r2SCAN run on MgPd4Al3 in I4/mmm finished: bulk elastic modulus = 151 GPa
r2SCAN+rVV10 run on BeGeAs2 (102) in I-42d finished: γ_surf = 1.12 J/m^2
r2SCAN+rVV10 run on AlBP2 in I-42d finished: bulk elastic modulus = 122 GPa
r2SCAN run on Fe5SiB2 in I4/mcm, (001) surface finished: γ_surf = 2.30 J/m^2
MPB, on r2SCAN with the gap of HSE06 run on LiAgSb2Se4 in P21/m finished: minimum pitch between two waveguides at 1550 nm = 1048 nm
r2SCAN+U run on BeAlTiO3(BO3) in R3 finished: V/N = 8.6 A^3/atom
r2SCAN run on Ba6Sr3CaGe4N12 (01-1) in P1 finished: γ_surf = 0.72 J/m^2
PBEsol run on Li2CuSb in F-43m finished: formation energy = -0.43 eV/atom
r2SCANh, of the electrons alone, at long wavelengths run on Mg2Ti3O8 in Pmn21 finished: linear birefringence = 0.393, refractive index n = 2.066
r2SCAN run on Pd16Se7 in I-43m finished: net magnetic moment μ = 0.00 μ_B/atom
Boltzmann equation in the hybrid HSE06 run on GaAl4P5 in Cmc21, temperature: 300, grain: 20 finished: average lattice thermal conductivity at 300 K from the Boltzmann transport equation (HSE06) = 40.18 W/mK, average phonon linewidth-to-frequency ratio at 300 K from the Boltzmann transport equation with HSE06 = 0.39 %, coherence fraction κ_C/κ_L at 300 K (HSE06, BTE) = 0.76 %, average lattice thermal conductivity at 300 K for a grain size of 20 nm (HSE06) = 6.5 W/mK
r2SCAN+rVV10 run on Sr2Mg2As3 in C2/m finished: V/N = 25.7 A^3/atom
r2SCAN run on low-temperature monoclinic BaBiO3 in P21/c, temperature: 300 finished: maximum directional lattice thermal conductivity at 300 K from the Boltzmann transport equation with r2SCAN = 1.22 W/mK, Tr(κ_L)/3 of the isotopically pure material at 300 K (BTE, r2SCAN functional) = 1.12 W/mK, τ_4ph⁻¹/τ_tot⁻¹ for heat-carrying modes (r2SCAN-BTE, T = 300 K) = 20.6 %, cutoff MFP giving half of the total lattice thermal conductivity at 300 K by the BTE with the r2SCAN meta-GGA = 1.0 nm, r2SCAN-BTE κ_l ∥ a at 300 K = 1.22 W/mK, b-axis κ_l at T = 300 K obtained by solving the BTE with the r²SCAN functional = 1.13 W/mK [observed: BaBiO3 (C2/m): thermal conductivity = 1.2 W/(m K) (polycrystal, 300 K, steady state)]
r2SCAN run on Ac4SbS3 in R-3m finished: calculated E_gap = 0.00 eV
r2SCAN+rVV10 run on MoO2F2 in Fmm2 finished: V/N = 12.6 A^3/atom
r2SCAN+rVV10 run on ZrTe3 in P21/m finished: signed spin polarisation of the current (majority +, minority −) = 0.00 %, √⟨v_F²⟩ = 6.33 10⁵ m/s, ω_p,min over all directions = 0.73 eV, bulk resistivity times mean free path, ρ_0λ = 32.8 10⁻¹⁶ Ω m², (ρλ)_min (best transport axis) = 15.2 10⁻¹⁶ Ω m², product of bulk resistivity and mean free path along the least favourable axis = 337.9 10⁻¹⁶ Ω m²